Simulation summary

According to DFT-LDA, rhombohedral ordered In₀.₅Al₀.₅Sb [R3m] (using the GaAlSb₂ cell parameters) has a Voigt–Reuss–Hill shear modulus of 26.43 GPa, a Young's modulus E in the Hill approximation of 71.19 GPa, a C11 of 118.4 GPa, a C12 of 59.43 GPa and a C13 of 53.82 GPa.

According to MACE-MPA-0 (machine-learned potential), cubic K₃Sr [Pm3̄m] has a Voigt–Reuss–Hill shear modulus of 1.77 GPa, a Young's modulus E in the Hill approximation of 4.64 GPa, a C11 of 5.57 GPa, a C12 of 3.42 GPa, a C44 of 2.46 GPa and a Poisson's ratio νH in the Hill approximation of 0.313.

At the SevenNet-l3i5 (machine-learned potential) level, cubic TiO₂ [Fd3̄m] shows a Voigt–Reuss–Hill shear modulus of 17.55 GPa and a Young's modulus E in the Hill approximation of 49.36 GPa. When TiO2 (rutile, P42/mnm) is measured, the shear modulus is 108.1 GPa and the Young's modulus is 284.2 GPa (polycrystal, 298 K).

At the SevenNet-l3i5 (machine-learned potential) level, monoclinic ScLuAl₂O₆ [P2₁/c] shows a Voigt–Reuss–Hill shear modulus of 66.05 GPa, a Young's modulus E in the Hill approximation of 172.1 GPa, a Poisson's ratio νH in the Hill approximation of 0.302, a longitudinal wave velocity of the polycrystalline aggregate of 6.541 km/s, an isotropic aggregate VS of 3.481 km/s and an elastic-constant Debye temperature TD of 516.5 K.

According to PET-OMAD-S (machine-learned potential), hexagonal Re₃As₂S₃ [P6̄2m] has a Voigt–Reuss–Hill shear modulus of 64.48 GPa, a Young's modulus E in the Hill approximation of 172.2 GPa, a C11 of 326.6 GPa, a C12 of 187.8 GPa, a C13 of 96.24 GPa and a C33 of 220.2 GPa.

According to r2SCAN meta-GGA, HfCo2 [Fd-3m] (remark: doubtful) has a Voigt–Reuss–Hill shear modulus of 90.74 GPa, a Young's modulus E in the Hill approximation of 233.8 GPa, a C11 of 280.7 GPa, a C12 of 136.0 GPa, a C44 of 105.6 GPa and a Poisson's ratio νH in the Hill approximation of 0.288. In experiments on it, the C11 is 256 GPa.

At the optB88-vdW level, simple cubic Ge [Pm3̄m] (remark: doubtful: the k-mesh, or the interpolation on it, may be too coarse) shows a Voigt–Reuss–Hill shear modulus of 22.74 GPa, a Young's modulus E in the Hill approximation of 60.47 GPa, a C11 of 134.5 GPa and a C12 of 21.37 GPa. Experimentally, Ge (Fd-3m) has a shear modulus of 54.8 GPa and a Young's modulus of 130 GPa.

According to PET-OMat-S+D3(BJ) (machine-learned potential), trigonal VBr₂ [P3̄m1] (remark: not the ground state) has a Voigt–Reuss–Hill shear modulus of 17.60 GPa, a Young's modulus E in the Hill approximation of 43.29 GPa, a C11 of 75.46 GPa, a C12 of 18.31 GPa, a C13 of 10.55 GPa and a C33 of 32.62 GPa.

At the PET-MAD-S 1.6 (machine-learned potential) level, HfZr2V2N5 [R-3m] shows a Voigt–Reuss–Hill shear modulus of 137.3 GPa, a Young's modulus E in the Hill approximation of 347.5 GPa, a C11 of 413.3 GPa, a C12 of 158.4 GPa, a C13 of 172.5 GPa and a C33 of 393.6 GPa.

At the DFT (PBE) level, orthorhombic Cd₂HgSe₃ [Imm2] (remark: doubtful) shows a Voigt–Reuss–Hill shear modulus of 12.67 GPa, a Young's modulus E in the Hill approximation of 34.69 GPa, a Poisson's ratio νH in the Hill approximation of 0.369, a longitudinal wave velocity of the polycrystalline aggregate of 3.167 km/s, an isotropic aggregate VS of 1.444 km/s and an elastic-constant Debye temperature TD of 155.7 K.

According to SevenNet-0+D3(BJ) (machine-learned potential), hexagonal ordered GaTe₀.₅Se₀.₅ [P6̄m2] has a Voigt–Reuss–Hill shear modulus of 11.92 GPa, a Young's modulus E in the Hill approximation of 31.12 GPa, a C11 of 60.91 GPa, a C12 of 27.38 GPa, a C13 of 11.48 GPa and a C33 of 33.72 GPa.

At the DFT (PBEsol) level, Cu2O [Pn-3m] shows a Voigt–Reuss–Hill shear modulus of 5.58 GPa, a Young's modulus E in the Hill approximation of 16.51 GPa and a C44 of 4.62 GPa. As measured, Cu2O (Pn-3m) has a shear modulus of 10.3 GPa (Cu2O type, 293 K, Hill average from single-crystal elastic constants, ultrasonic pulse), a Young's modulus of 30.1 GPa and a C44 of 13.6 GPa (cuprite, 293 K).

At the MACE-MPA-0 (machine-learned potential) level, monoclinic LiAg₃Al₄O₈ [C2] shows a Voigt–Reuss–Hill shear modulus of 34.09 GPa, a Young's modulus E in the Hill approximation of 91.39 GPa, a Poisson's ratio νH in the Hill approximation of 0.340, a longitudinal wave velocity of the polycrystalline aggregate of 5.585 km/s, an isotropic aggregate VS of 2.748 km/s and an elastic-constant Debye temperature TD of 390.5 K.

According to TPSS, cubic SnTe has a Voigt–Reuss–Hill shear modulus of 27.73 GPa, a Young's modulus E in the Hill approximation of 68.26 GPa, a C11 of 122.9 GPa, a C12 of 1.91 GPa, a C44 of 15.44 GPa and a Poisson's ratio νH in the Hill approximation of 0.231. In the lab, SnTe (Fm-3m) shows a shear modulus of 20.8 GPa (isotropic average of measured elastic constants), a Young's modulus of 51.2 GPa (ultrasonic pulse echo), a C11 of 112.5 GPa (298 K), a C12 of 7.5 GPa (298 K), a C44 of 9.7 GPa (single crystal) and a Poisson's ratio of 0.267 (isotropic average of measured elastic constants).

At the PET-OMat-S (machine-learned potential) level, Ti2AgCu [P4mm] shows a Voigt–Reuss–Hill shear modulus of 49.30 GPa, a Young's modulus E in the Hill approximation of 129.7 GPa, a C11 of 151.8 GPa, a C12 of 105.0 GPa, a C13 of 98.97 GPa and a C33 of 143.8 GPa.

At the DFT (PBEsol) level, rhombohedral MnCdC₂O₆ [R3̄] shows a Voigt–Reuss–Hill shear modulus of 39.52 GPa, a Young's modulus E in the Hill approximation of 105.5 GPa, a C11 of 200.1 GPa, a C12 of 97.23 GPa, a C13 of 76.72 GPa and a C33 of 111.9 GPa.

According to MACE-MPA-0 (machine-learned potential), monoclinic Hf₂ZrVO₈ [C2/m] has a Voigt–Reuss–Hill shear modulus of 89.81 GPa, a Young's modulus E in the Hill approximation of 239.7 GPa, a Poisson's ratio νH in the Hill approximation of 0.334, a longitudinal wave velocity of the polycrystalline aggregate of 6.657 km/s, an isotropic aggregate VS of 3.320 km/s and an elastic-constant Debye temperature TD of 504.1 K.

According to PET-OMAD-S (machine-learned potential), CdTiP2 [R3m] has a Voigt–Reuss–Hill shear modulus of 14.88 GPa, a Young's modulus E in the Hill approximation of 39.91 GPa, a C11 of 95.71 GPa, a C12 of 71.60 GPa, a C13 of 2.30 GPa and a C33 of 66.61 GPa.

According to MACE-MPA-0 (machine-learned potential), orthorhombic ordered Hf₀.₅Ti₀.₅S₂ [Cmmm] has a Voigt–Reuss–Hill shear modulus of 28.84 GPa, a Young's modulus E in the Hill approximation of 77.57 GPa, a Poisson's ratio νH in the Hill approximation of 0.345, a longitudinal wave velocity of the polycrystalline aggregate of 5.118 km/s, an isotropic aggregate VS of 2.490 km/s and an elastic-constant Debye temperature TD of 301.4 K.

At the PET-OMat-S (machine-learned potential) level, TiNb3O8 [P2/m] shows a Voigt–Reuss–Hill shear modulus of 102.2 GPa, a Young's modulus E in the Hill approximation of 265.6 GPa, a Poisson's ratio νH in the Hill approximation of 0.300, a longitudinal wave velocity of the polycrystalline aggregate of 8.223 km/s, an isotropic aggregate VS of 4.393 km/s and an elastic-constant Debye temperature TD of 640.2 K.

According to r2SCAN meta-GGA, orthorhombic GaAlAsBi [I2₁2₁2₁] has a Voigt–Reuss–Hill shear modulus of 34.48 GPa, a Young's modulus E in the Hill approximation of 86.04 GPa, a Poisson's ratio νH in the Hill approximation of 0.248, a longitudinal wave velocity of the polycrystalline aggregate of 4.193 km/s and an isotropic aggregate VS of 2.428 km/s.

According to PET-OMAD-S (machine-learned potential), trigonal Cd₄SSe₂Te [P3m1] has a Voigt–Reuss–Hill shear modulus of 15.01 GPa, a Young's modulus E in the Hill approximation of 40.87 GPa, a C11 of 69.42 GPa, a C12 of 42.04 GPa, a C13 of 34.37 GPa and a C33 of 83.39 GPa.

At the MACE-MPA-0 (machine-learned potential) level, hexagonal Be [P6₃/mmc] shows a Voigt–Reuss–Hill shear modulus of 132.9 GPa, a Young's modulus E in the Hill approximation of 315.8 GPa, a C11 of 317.4 GPa, a C12 of 90.20 GPa, a C13 of 89.46 GPa and a C33 of 348.8 GPa. Experimentally, it has a shear modulus of 140 GPa (polycrystal, extruded structural-grade beryllium), a Young's modulus of 300 GPa (bulk), a C11 of 288.8 GPa (hexagonal, single crystal), a C12 of 26.7 GPa (hcp, single crystal, 298 K), a C13 of 14 GPa (hcp, single crystal, 298 K) and a C33 of 336.4 GPa (hcp, single crystal, 298 K).

At the SevenNet-0+D3(BJ) (machine-learned potential) level, Cd2HgF6 [C2/m] shows a Voigt–Reuss–Hill shear modulus of 15.45 GPa, a Young's modulus E in the Hill approximation of 43.69 GPa, a highest Γ-point phonon frequency of the simulation cell of 349.3 cm^-1, an energy difference ΔE with respect to the Immm ordered configuration of 0.821 meV atom⁻¹, a Poisson's ratio νH in the Hill approximation of 0.414 and a longitudinal wave velocity of the polycrystalline aggregate of 3.826 km/s.